Computed values

crystal, symmetry, system, method, remark, result, experimental value
AgHBrF, No. 36, -, r²SCAN+rVV10, -, net moment 0.00 μB/atom, -
KY4Th3As6Te2, No. 166, -, PBEsol, -, energy of formation -1.45 eV/atom, -
copper(II) telluride (0001) surface, No. 164, -, r²SCAN+D4, -, surface energy 0.16 J/m2, -
Fe8SnSe18, P21/c, -, HSE06, -, theoretical least direct gap 1.05 eV, -
Hg5Cd12GeSe6S12, Cm, (101) surface, r²SCAN+rVV10, -, surface energy 0.43 J/m2, -
CaRh3Ga2, No. 191, -, r2SCAN, -, energy of formation -0.70 eV/atom, -
TiTaW3Cd, P4/nmm, -, r2SCAN, -, net moment 0.00 μB/atom, -
Ca5Te3, No. 139, -, r²SCAN+rVV10, -, volume 36.1 Å³/atom, -
chalcopyrite magnesium silicon arsenide, -, -, HSE06+D3, -, theoretical band gap 1.68 eV, band gap 1.83 eV
ScRu2Sb (110) surface, No. 225, -, r²SCAN+rVV10, -, surface energy 2.13 J/m2, -
KCuZrSe3, No. 63, -, HSE06, -, volume 24.6 Å³/atom, -
ZnBe4Se5 (21-1) surface, No. 5, -, r²SCAN+rVV10, -, surface energy 0.66 J/m2, -
HfCu2, I4/mmm, (112) surface, r2SCAN, -, surface energy 2.01 J/m2, -
Sr11EuBi12Cu12S36, Pm, -, r²SCANh, -, volume 22.5 Å³/atom, -
Hf5O9S, No. 14, -, r2SCAN, -, shear modulus 112 GPa; Young's modulus 288 GPa, -
SrTi2N3 (010) surface, No. 71, -, r2SCAN, "on (010), N next to Sr, H to N", energy of NH3's fragments side by side in r2SCAN -0.59 eV, -
Cd7PdCl12F6, No. 149, -, HSE06+D3, -, theoretical band gap with spin-orbit coupling 2.95 eV; density 4.43 g/cm³; energy above competing phases 9 meV/atom, -
Zn4Ti3Ge3O16, No. 2, -, a fit to the RPA's screening (on r²SCAN's bands), -, inverse range of the screening 1.42 Å⁻¹, -
NiTh5O8, No. 164, -, r2SCAN, the magnetic order is undecided, largest atomic moment 0.09 μB; magnetisation 0.03 T; size of the spin polarisation at Fermi level 20 %, -
GeO(SO4), No. 15, -, "HSE06 with spin-orbit coupling where it matters, over all directions", -, mean electron mass 0.67 m_e, -
Cu12Ga, No. 148, -, r2SCAN, -, volume 11.6 Å³/atom, -
GAG, No. 230, -, an estimate of Ce³⁺'s light (PBEsol ΔSCF and a learned potential's force constants), -, estimated Stokes shift of Ce³⁺ 0.23 eV; estimated width of each of Ce³⁺'s two emission bands at 300 K 208 meV, -
ZnIn2GeP4, I-42m, (102) surface, r²SCAN+rVV10, -, ionization energy 5.44 eV, -
Zn8Be4Sn5Si7N24, No. 1, -, r2SCAN, -, volume 10.8 Å³/atom, -